compound; space group; system; theory; remark; result; measured
Ba3MgNb2O9; P-3m1; -3.6% uniaxial strain along [0001], other dimensions held; LDA; -; hole mass (harmonic mean over directions) 1.238 m_e; -
orthorhombic DyHf2Zr; Pmm2; -; PBEsol; -; "density of states within about 0.2 eV of the Fermi level 2.390 states/eV per atom; mean Fermi velocity 1.036 10⁵ m/s; spin polarisation near the Fermi level -63.18 %; largest spin moment on one atom 4.719 μB"; -
orthorhombic Au2Pd2SnSb; Pmm2; -; MACE-MPA-0 (machine-learned potential); doubtful: it relaxed to a cell whose proportions differ from the given one's by over 8%; energy of formation -0.06 eV/atom; -
monoclinic GaAlSe3; C2/m; pressurized to 2 GPa; PET-MAD-S 1.6 (machine-learned potential); -; volume 21.8 Å³/atom; -
rhombohedral InAl3Sb4; R3m; -; LDA; -; energy of formation -0.16 eV/atom; -
orthorhombic HfSn2SiO8; Pmmm; -; SevenNet-l3i5 (machine-learned potential); -; energy of formation -2.20 eV/atom; -
cubic MgZnSc4O8; F-43m; -; revPBE; -; hole mass (harmonic mean over directions) 1.116 m_e; -
orthorhombic InGa5As6; Pmm2; strained +2.25% in shear between [001] and [100]; GFN1-xTB (tight binding); -; "energy relative to the unstrained cell 1.235 meV/atom; shear stress 0.745 GPa"; -
monoclinic Sn4S5Se3; Cm; (001) biaxial strain, ε_∥ = -3%, ε_⊥ = 0; PET-MAD-S 1.6 (machine-learned potential); -; "energy relative to the unstrained cell 16.43 meV/atom; mean in-plane stress, positive in tension -3.811 GPa"; -
Mo4Se5S3; Cm; -1% uniaxial strain along [010]; r²SCAN+D3(BJ); -; volume 19.4 Å³/atom; -
tetragonal tetrapalladium sulfide; P-42_1c; -; PBEsol; -; density of states within about 0.2 eV of the Fermi level 0.509 states/eV per atom; -
NaCl-type rubidium chloride; -; -; HSE06+D4; -; theoretical smallest direct gap 6.118 eV; band gap 8.3 eV
MnCo3; Pm-3m; -; r2SCAN; -; "density of states within about 0.2 eV of the Fermi level 0.738 states/eV per atom; mean Fermi velocity 3.326 10⁵ m/s; spin polarisation near the Fermi level -59.22 %; largest spin moment on one atom 3.559 μB"; Co0.75Mn0.25 (alloy, Fm-3m): ordered moment 0.6 μB (for Co, average moment)
tetragonal SrMg4Si3; P4/mmm; -; PET-OMAD-S (machine-learned potential); without LO-TO splitting; top optical phonon 402 cm-1; -
orthorhombic TiTaSiGe; Pmmm; -2% uniaxial strain parallel to [100]; AM05; -; density of states within about 0.2 eV of the Fermi level 0.474 states/eV per atom; -
hexagonal WMoSe4; P-6m2; -0.75% biaxial strain parallel to (0001); GFN1-xTB (tight binding); -; "energy relative to the unstrained cell 1.171 meV/atom; mean in-plane stress, positive in tension -1.325 GPa"; -
tetragonal LiZnPSe4; I-4; -; BLYP; -; hole mass (harmonic mean over directions) 0.745 m_e; -
monoclinic CdZn3Se4; Pm; -; SevenNet-0 (machine-learned potential); -; volume 25.2 Å³/atom; -
cubic Cs2AgAlCl6; Fm-3m; -; PBE; -; lowest optical phonon at the zone centre (negative if imaginary) 43.88 cm⁻¹; -
HfZrSi2O8; Pm; -; r2SCAN; -; mean electron mass 2.09 m_e; -
trigonal CdHgSTe; P3m1; -0.8% biaxial strain parallel to (0001); PBEsol; -; volume 29.4 Å³/atom; -
β-Mg3As2; P-3m1; -; r2SCAN; -; volume 21.1 Å³/atom; Mg3As2 (Pn-3m): volume 22.70 Å³/atom (diffraction)
triclinic CsRbLu2Se4; P-1; P-1 configuration; PBE; -; "hole mass (harmonic mean over directions) 0.406 m_e; energy relative to the C2/m order 0.423 meV/atom"; -
orthorhombic Co3Pd; Imm2; AFM, alternating (100) planes; PBE; -; volume 12.3 Å³/atom; -
monoclinic Li2NiTiS4; P2/m; -; PBEsol; -; volume 15.2 Å³/atom; -
monoclinic MnSeTe; P2_1/c; +2.4% uniaxial strain parallel to [001]; PET-OMat-S (machine-learned potential); -; "energy relative to the unstrained cell 5.037 meV/atom; uniaxial stress, positive in tension 3.459 GPa"; -
orthorhombic PdAgSn8; C222; -; MACE-MPA-0 (machine-learned potential); -; volume 25.5 Å³/atom; -
hexagonal B2NSb; P-6m2; -; rev-vdW-DF2; doubtful; lattice constant c 7.339 Å; -
tetragonal Co3Pt2Cu3; P-4m2; -; PBE; -; "density of states within about 0.2 eV of the Fermi level 1.094 states/eV per atom; spin polarisation near the Fermi level -65.73 %; largest spin moment on one atom 1.784 μB"; -
rhombohedral Sn3Zn2O5; R-3m; -; MACE-MPA-0 (machine-learned potential); -; lowest optical phonon at the zone centre (negative if imaginary) -168.3 cm⁻¹; -
hexagonal WHfMo2S8; P-6m2; -; LDA; -; density of states within about 0.4 eV of the Fermi level 0.116 states/eV per atom; -
hexagonal MgCo6Ge3Si3; P-6m2; -2.4% biaxial strain parallel to (0001); PBE; -; "lattice constant a 4.875 Å; lattice constant c 7.616 Å; density 7.206 g/cm³; mean distance to the nearest neighbour 2.381 Å; shortest distance from Ge to its first shell of neighbours 2.407 Å; longest distance from Ge to its first shell of neighbours 2.570 Å"; -